DFT results

S2 Se4 Ti1 Zr2 in P3m1, no. 156, under biaxial strain of +2% in the (0001) plane, other dimensions fixed
functional: r2SCAN+D3(BJ)-ATM
calculated bandgap energy: 0.4 eV

Ag2 Bi1 Cl6 K1 in R3̄, no. 148
functional: M06-HF
calculated bandgap energy: 9.9 eV

strontium orthostannate in P4₂/ncm, no. 138, +0.5% [001] uniaxial strain
functional: HSE06
calculated bandgap energy: 4.6 eV
experiment: unstrained Sr2SnO4 (Cmce): optical gap = 4.6 eV (roughly, at an unstated temperature, by optical absorption)

niobium monosulfide in P4/nmm, no. 129
functional: r2SCAN
calculated bandgap energy: 0.0 eV

Ag12 Au1 Sb3 in Fmm2, no. 42
functional: N12
calculated bandgap energy: 0.0 eV

La2YScO6 in P21/c
functional: HSEsol
calculated bandgap energy: 6.1 eV

L21 MnCo₂Si, under biaxial strain of +2.4% in the (001) plane, other dimensions fixed
functional: TM
calculated bandgap energy: 0.0 eV
experiment: unstrained MnCo2Si (full-Heusler, Fm-3m): band gap = 0 eV (metallic, no gap)

zirconium molybdate in P3̄m1, no. 164, +2% [112̄0] uniaxial strain
functional: TM
remark: doubtful: the cells may differ in a second way, such as a distortion that only some of them made, so their differences needn't come from the stated change
calculated bandgap energy: 3.0 eV

C₁₄H₁₈Br₂N₂Pd in P1̄, no. 2, at 6 gigapascals
functional: B1WC
calculated bandgap energy: 3.7 eV

Al2 Mg3 O6 in R3m, no. 160
functional: HSEsol
calculated bandgap energy: 5.5 eV

Cu1 In1 O4 Sc2 in P6̄m2, no. 187
functional: PBEsol
calculated bandgap energy: 0.0 eV

Co2 Cu1 Sn2 in Pmma, no. 51, ε_biax = -0.8% in the (100) plane
functional: PBEsol+DMFT
calculated bandgap energy: 0.0 eV